DFT results

formula  symmetry  system  theory  remark  result  measured
HfMoV2S8  P2/m, no. 10  -  MACE-MPA-0 (machine-learned potential)  -  volume 17.9 Å³/atom  -
La2GaAlS6  C2/m, no. 12  -  DFT-LDA  -  calculated smallest direct gap 0.609 eV  -
ZnGeN2  P3m1  -  revPBE+D3(BJ)  -  formation energy 0.00 eV/atom  -
NaCl-type HfC  -  -  LAK  -  Poisson's ratio (Hill average) 0.186; longitudinal speed of sound in a polycrystal 6.422 km/s; transverse speed of sound in a polycrystal 3.990 km/s; elastic Debye temperature 561.7 K  Poisson's ratio 0.166 (ceramic), Debye temperature 552 K (NaCl type, from elastic constants)
CsBrF6  R-3, no. 148  -  DFT (PBEsol)  without LO-TO splitting  highest zone-center phonon frequency 551 cm-1  highest zone-centre phonon 562 cm⁻¹ (powder, Raman)
InAl5Sb6  C222, no. 21  +3.6% uniaxial strain along [100]  DFT (PBEsol)  -  lattice constant a 6.449 Å; lattice constant b 18.45 Å; lattice constant c 6.154 Å; density 4.448 g/cm³; mean distance to the nearest neighbour 2.694 Å; shortest distance from Al to its first shell of neighbours 2.679 Å  -
HfSnSi2O8  I-4, no. 82  -  SevenNet-0 (machine-learned potential)  -  lowest optical phonon at the zone centre (negative if imaginary) 147.0 cm⁻¹  -
C16 Zr2Fe  -  +1.5% uniaxial strain along [100]  DFT (PBEsol)  without LO-TO splitting  highest zone-center phonon frequency 254 cm-1  -